Task: estimate the HSE06 result for a neutral selenium-on-silver antisite in orthorhombic CaLaAgSe3 (space group Cmcm, No. 63) (36-atom host supercell) (remark: doubtful: the cell's symmetry or starting geometry may have kept it from a lower structure).
Answer: theoretical maximum bandgap in the neighbourhood of the Fermi energy 1.457 eV and theoretical gap between the highest occupied and lowest unoccupied levels 0.574 eV

Task: estimate the rSCAN result for niobium at the indium position in delafossite copper indium oxide (space group R-3m, No. 166) (1 in every 7 substituted) (remark: doubtful: the moment doesn't fit the electron count, so bands are partly filled on this k-mesh).
Answer: theoretical maximum bandgap in the neighbourhood of the Fermi energy 0.734 eV and theoretical gap between the highest occupied and lowest unoccupied levels 0.000 eV

Experimentally, Cu3Nb2O8 (P-1) has a band gap of 2.5 eV (film, 145 nm, 295 K, UV-vis absorption edge).
Task: estimate the HSE06 result for Zn substituting for Nb in Cu3Nb2O8 (space group P-1) (1 in 4) (remark: not the ground state).
Answer: theoretical maximum bandgap in the neighbourhood of the Fermi energy 1.740 eV, theoretical gap between the highest occupied and lowest unoccupied levels 1.740 eV and largest single-site spin moment (m_max) 0.759 Bohr magnetons

Task: estimate the optPBE-vdW result for Cu4Ga3AlO8 (space group P-3m1).
Answer: theoretical maximum bandgap in the neighbourhood of the Fermi energy 0.998 eV and theoretical gap between the highest occupied and lowest unoccupied levels 0.998 eV

Q: What does LDA give for a neutral tellurium-on-silver antisite in tetragonal AgAlSiTe4 (space group I-4, No. 82) (35-atom host supercell) (remark: doubtful)?
A: The theoretical maximum bandgap in the neighbourhood of the Fermi energy is 0.506 eV.

Task: estimate the revTPSS result for the neutral manganese vacancy in monoclinic sodium permanganate (NaMnO4) (space group P2_1/c, No. 14) (24-atom host supercell) (remark: doubtful: the moment doesn't fit the electron count, so bands are partly filled on this k-mesh).
Answer: theoretical maximum bandgap in the neighbourhood of the Fermi energy 1.067 eV and theoretical gap between the highest occupied and lowest unoccupied levels 0.000 eV

Q: What does HSE06 give for a neutral tin-on-germanium antisite (site 5 of 6) in triclinic ordered Sn0.3125Ge0.375Si0.3125 (space group P1, No. 1) (32-atom host supercell)?
A: The theoretical maximum bandgap in the neighbourhood of the Fermi energy is 0.294 eV and the theoretical gap between the highest occupied and lowest unoccupied levels is 0.294 eV.

Measurements on MgGeO3 (Pbca) find an optical gap of 5.68 eV (polycrystal, 295 K, diffuse reflectance).
Q: What does M05 give for post-perovskite magnesium metagermanate?
A: The theoretical maximum bandgap in the neighbourhood of the Fermi energy is 5.848 eV and the theoretical gap between the highest occupied and lowest unoccupied levels is 5.848 eV.

Task: estimate the HSE06 result for selenium at the antimony position in orthorhombic K4Cu2SbBi (space group Amm2, No. 38) (1 in every 4 substituted) (remark: doubtful: the k-mesh, or the interpolation on it, may be too coarse).
Answer: theoretical maximum bandgap in the neighbourhood of the Fermi energy 0.670 eV, cell spin magnetic moment 1 Bohr magnetons and largest single-site spin moment (m_max) 0.053 Bohr magnetons

Q: What does HSE06 give for monoclinic CrPO4F (space group C2/c, No. 15) (remark: doubtful)?
A: The theoretical maximum bandgap in the neighbourhood of the Fermi energy is 1.306 eV.

Task: estimate the r²SCAN-L result for Na4LiI5 (space group R-3m).
Answer: theoretical maximum bandgap in the neighbourhood of the Fermi energy 4.309 eV and theoretical gap between the highest occupied and lowest unoccupied levels 4.309 eV

Q: What does N12-SX give for a neutral V vacancy in NbVO5 (space group P4/nmm) (28-atom cell)?
A: The theoretical maximum bandgap in the neighbourhood of the Fermi energy is 0.849 eV, the theoretical gap between the highest occupied and lowest unoccupied levels is 0.849 eV, the cell spin magnetic moment is 5 Bohr magnetons and the largest single-site spin moment (m_max) is 0.985 Bohr magnetons.

Q: What does DD-RSH-CAM+SOC give for Bi substituting for As in CaIn2As2O7 (space group R32) (1 in 6)?
A: The theoretical maximum bandgap in the neighbourhood of the Fermi energy is 5.493 eV and the theoretical gap between the highest occupied and lowest unoccupied levels is 5.493 eV.

Q: What does HSE06 give for triclinic Cd5RuTe6 (space group P1, No. 1) (close dopant pair)?
A: The theoretical maximum bandgap in the neighbourhood of the Fermi energy is 0.330 eV and the theoretical gap between the highest occupied and lowest unoccupied levels is 0.330 eV.

Task: estimate the HSE06 result for hexagonal barium nickelate (BaNiO3) (space group P6_3mc, No. 186).
Answer: theoretical maximum bandgap in the neighbourhood of the Fermi energy 3.334 eV and theoretical gap between the highest occupied and lowest unoccupied levels 3.334 eV

As measured, Sc2S3 (Fddd) has an optical gap of 2.53 eV (at an unstated temperature, by diffuse reflectance, on a powder).
Task: estimate the HSE06 result for palladium at the scandium position (site 1 of 2) in orthorhombic scandium sesquisulfide (Sc2S3) (space group Fddd, No. 70) (1 in every 16 substituted).
Answer: theoretical maximum bandgap in the neighbourhood of the Fermi energy 1.238 eV, theoretical gap between the highest occupied and lowest unoccupied levels 1.238 eV, cell spin magnetic moment 1 Bohr magnetons and largest single-site spin moment (m_max) 0.422 Bohr magnetons